First-principles data

## InGa₂AlAs₄ (Pmm2), under biaxial strain of +1.6% in the (001) plane
GGA-PBEsol results
volume: 24.4 Å³/atom

## GaAl3BP5 (R3m)
r²SCAN results
volume: 18.8 Å³/atom

## Rb₂NaInBr₄ (P2/m)
GGA-PBEsol results
volume: 35.2 Å³/atom

## In₂AlGaSe₄ (I4̄2m)
r²SCAN results
volume: 25.7 Å³/atom

## Mo2TiSi3 (Amm2), -1.5% uniaxial strain along [010]
MS-PBEl results
volume: 14.1 Å³/atom

## InGaAlN3 (Cm), +1.6% biaxial strain in the (010) plane
SevenNet-0 (machine-learned potential) results
volume: 12.9 Å³/atom

## rhombohedral bismuth selenide (R3̄m), under uniaxial strain of +2.4% in the [112̄0] direction
HSE06+D3(BJ) results
volume: 27.5 Å³/atom
lab value: unstrained Bi2Se3 (R-3m): volume = 28.38 Å³/atom (diffraction)

## Ba2PdH4 (I4/mmm)
r²SCAN results
volume: 17.8 Å³/atom

## MoSiB₄ (Immm)
BEEF-vdW results
volume: 8.8 Å³/atom

## Pb₂Zn₄S₅Se (R3m)
r²SCAN+rVV10 results
volume: 24.0 Å³/atom

## Ru₃Pd₃Ge₂Si (P6̄)
r²SCAN results
volume: 14.6 Å³/atom

## NaMgP (P4/nmm)
GGA-PBEsol results
volume: 21.1 Å³/atom